formula & symmetry & system & lab value & method & remark & result \\
\hline
Ru$_2$CoNiAl$_4$ & #99 & - & - & DFT (r2SCAN) & - & crystallographic density D$_x$ 7.125 g/cc; mean nearest-neighbour distance 2.512 Å; lattice parameter a 2.942 Å; average distance from the Ru site to its 14 nearest neighbors 2.722 Å \\
NbWMoS$_6$ & #156 & - & - & rev-vdW-DF2 & - & theoretical energy gap 0.00 eV \\
AsCl$_3$ & #148 & under 2 GPa pressure & - & HSE06+D3 & - & theoretical energy gap 4.64 eV \\
Sr$_3$ZrTiRuO$_9$ & #38 & - & - & hybrid DFT (HSE06) & - & theoretical energy gap 0.00 eV \\
Nb$_2$MoWSe$_8$ & #6 & -1% equibiaxial strain in (001) & - & rSCAN & - & DOS within ~0.4 eV of E$_F$ 0.381 states/eV per atom \\
Y$_3$Co$_2$Zn & #123 & - & - & GAM & - & theoretical energy gap 0.00 eV \\
Pt$_3$PdTe$_8$ & #166 & cell parameters taken from Pt$_3$PdSe$_8$ & - & r2SCAN+D3(BJ) & - & DOS within ~0.4 eV of E$_F$ 0.411 states/eV per atom \\
Ti$_3$Nb$_3$Ge$_2$Si & #189 & - & - & DFT (PBEsol) & - & spectral reflectance at 589 nm 58.31 %; optical constant n at 589 nm 2.750; imaginary refractive index (589 nm) 3.510; optical constant n at 193 nm 1.675; imaginary refractive index (193 nm) 2.143 \\
NS3F & Pc & - & - & rev-vdW-DF2 & - & average volume per atom 20.0 Å^3/atom \\
Y2WMoSi2C & Cm & - & - & SevenNet-0 (machine-learned potential) & - & E$_{form}$ -0.61 eV/atom \\
CdHgZn$_2$Te$_2$Se$_2$ & #1 & - & - & hybrid DFT (HSE06) & - & theoretical direct band gap 1.240 eV; hole effective mass (harmonic mean over directions) 0.207 m0 \\
NbF$_5$ & #85 & under 1.5 GPa pressure & - & HSE06+D3 & - & electron effective mass 2.88 m0 \\
Ga$_5$B$_3$N$_7$As & #156 & - & - & TM & - & DOS within ~0.4 eV of E$_F$ 0.088 states/eV per atom \\
C6H4ClNO2 & P1 & at 4 GPa & C6H4ClNO2 (P1) at ambient pressure: volume 11.08 Å³/atom (90 K, diffraction) & r2SCAN+D3(BJ) & - & average volume per atom 9.2 Å^3/atom \\
PuGa & I4/mmm & - & - & DFT (PBEsol) & - & average volume per atom 20.2 Å^3/atom \\
BaSrNi$_2$Zn$_2$Ge$_4$ & #21 & - & - & DFT (PBEsol) & - & DOS within ~0.2 eV of E$_F$ 0.491 states/eV per atom \\
CuSiO3 & R3c & - & - & DFT (r2SCAN) & - & largest atomic spin magnetic moment 0.635 μ_B \\
α-Ti$_3$C$_2$Si & - & +2% equibiaxial strain in (10-10) & unstrained Ti3C2Si (P63/mmc): band gap 0 eV (a metal, no gap) & DFT (r2SCAN) & - & theoretical energy gap 0.00 eV \\
RuNiPtGa & #216 & cell parameters taken from RuNiPtAl & - & DFT (PBEsol) & - & theoretical energy gap 0.00 eV \\
CsH$_3$Zn$_2$S$_2$O$_{10}$ & #12 & - & - & DFT (PBEsol) & - & incompressibility 26 GPa \\
In$_3$GaAl$_2$Sb$_6$ & #21 & - & - & AM05 & doubtful: it includes the strain energy of another functional's geometry & E$_{form}$ -0.10 eV/atom \\
La$_4$Tl$_2$O & #139 & - & - & DFT (r2SCAN) & - & crystallographic density D$_x$ 7.727 g/cc; mean nearest-neighbour distance 2.856 Å; lattice parameter a 4.917 Å; unit-cell parameter c 17.42 Å; average distance from the Tl site to its 9 nearest neighbors 3.461 Å \\
Ni$_3$Te$_4$ & #12 & - & - & DFT (r2SCAN) & - & average volume per atom 20.3 Å^3/atom \\
GeH$_4$ & #15 & - & - & GW (G₀W₀@HSE06) & - & theoretical direct band gap 3.636 eV; median optical transition energy 7.434 eV \\